1. Th$_{3}$PaO$_{8}$ (space group Cmmm, no. 65): r2SCANh calculated smallest direct gap 1.73 eV, density 10.13 g/cm³
2. Ti2MnRh5B2 (space group P4/mbm): r2SCAN formation enthalpy -0.71 eV atom⁻¹
3. wurtzite BN: PBE formation enthalpy -1.16 eV atom⁻¹ [measured: formation enthalpy = -1.364 eV/atom (powder, 298.15 K, fluorine bomb calorimetry)]
4. Rb$_{2}$HfF$_{6}$ (space group Fm$\bar{3}$m, no. 225): r2SCAN+rVV10 calculated bandgap energy 8.22 eV
5. GaGe$_{2}$Sb (space group Pmn2$_{1}$, no. 31): r2SCAN formation enthalpy -0.08 eV atom⁻¹
6. KV4O8 (space group I4/m): r2SCAN density 4.28 g/cm³, decomposition energy ΔE$_{d}$ (compound minus competing phases) 12 meV/atom, atomisation energy per atom 5.87 eV atom⁻¹, DOS at E$_{F}$ 0.36 per eV per atom
7. LiPt$_{3}$O$_{4}$ (space group Pm$\bar{3}$n, no. 223): r2SCAN magnetization M 0.00 Bohr magnetons per atom
8. KAg$_{2}$BS$_{3}$ (space group P2/c, no. 13): r2SCAN+rVV10 magnetization M 0.00 Bohr magnetons per atom
9. GdUO4 (space group I41/amd): PBE formation enthalpy -3.39 eV atom⁻¹
10. VRe$_{2}$ (space group I4/mmm, no. 139): r2SCAN formation enthalpy -0.25 eV atom⁻¹
11. Hf$_{9}$Os$_{4}$Si (space group P6$_{3}$/mmc, no. 194): r2SCAN formation enthalpy -0.46 eV atom⁻¹
12. YWN3 (space group Pna21): r2SCAN calculated smallest direct gap 1.67 eV
13. Tl4MnS3 (space group P-3m1): r2SCAN density 7.25 g/cm³, decomposition energy ΔE$_{d}$ (compound minus competing phases) 39 meV/atom, atomisation energy per atom 3.12 eV atom⁻¹
14. RbTl$_{4}$Br$_{5}$ (space group R$\bar{3}$m, no. 166): r2SCAN+rVV10 formation enthalpy -1.16 eV atom⁻¹
15. CaNi$_{2}$Al$_{5}$ (space group Immm, no. 71): r2SCAN volume 16.6 A^3/atom
16. Fe5Cl12 (space group P2/m): r2SCAN+U+rVV10 formation enthalpy -1.13 eV atom⁻¹
17. Na2Au9Zn8 (space group R-3m): r2SCAN formation enthalpy -0.21 eV atom⁻¹
18. CoS (space group P63mc): r2SCAN formation enthalpy -0.49 eV atom⁻¹ [measured: CoS (α): formation enthalpy = -19.8 kcal/mol, or -0.429 eV/atom (298 K)]
19. K$_{3}$FeO$_{4}$ (space group P2$_{1}$/m, no. 11): r2SCAN magnetization M 0.00 Bohr magnetons per atom
20. trigonal CsYMgCl6 (space group P312): r2SCAN magnetization M 0.00 Bohr magnetons per atom
21. LiNi$_{2}$Al (space group Fm$\bar{3}$m, no. 225): PBE calculated bandgap energy 0.00 eV
22. LaCrOSe$_{2}$ (space group Pnma, no. 62): PBE volume 19.6 A^3/atom
23. Pt$_{5}$Cu$_{4}$As (space group P$\bar{1}$, no. 2): r2SCAN density 15.71 g/cm³, atomisation energy per atom 4.86 eV atom⁻¹, DOS at E$_{F}$ 0.381 per eV per atom
24. Be$_{3}$Hf$_{2}$O$_{7}$ (space group P$\bar{4}$2$_{1}$m, no. 113): r2SCAN magnetization M 0.00 Bohr magnetons per atom
25. Hf$_{2}$GeO$_{6}$ (space group P2$_{1}$/c, no. 14): PBE magnetization M 0.00 Bohr magnetons per atom
26. K$_{2}$CuBi (space group Cmcm, no. 63): HSE06 calculated smallest direct gap 1.52 eV
27. LuGaBr (space group P$\bar{3}$m1, no. 164): r2SCAN+rVV10 vacuum potential step across an isolated monolayer 0.00 eV
28. CuCl$_{2}$ (space group Cc, no. 9): r2SCAN magnetization M 0.00 Bohr magnetons per atom
29. Cs$_{2}$CdSn (space group Cmcm, no. 63): r2SCAN with spin-orbit coupling E$_{inv}$ (r2SCAN, negative for inverted bands) 0.46 eV
30. FeCl$_{3}$ (space group C2/m, no. 12): r2SCAN magnetization M 0.00 Bohr magnetons per atom
31. K$_{4}$HgBi$_{2}$ (space group R$\bar{3}$m, no. 166): PBE density 3.81 g/cm³, decomposition energy ΔE$_{d}$ (compound minus competing phases) -34 meV/atom, atomisation energy per atom 1.64 eV atom⁻¹
32. TiCuAs (space group P6$_{3}$/mmc, no. 194): the learned potential PET-MAD, at its own relaxed structure and not DFT's equilibrium volume predicted by a machine-learned interatomic potential 14.60 A^3/atom, E$_{f}$ (MLIP energies, MLIP-relaxed geometries) -0.438 eV atom⁻¹, energy relative to competing phases from a machine-learning potential at its own optimized geometries 279 meV/atom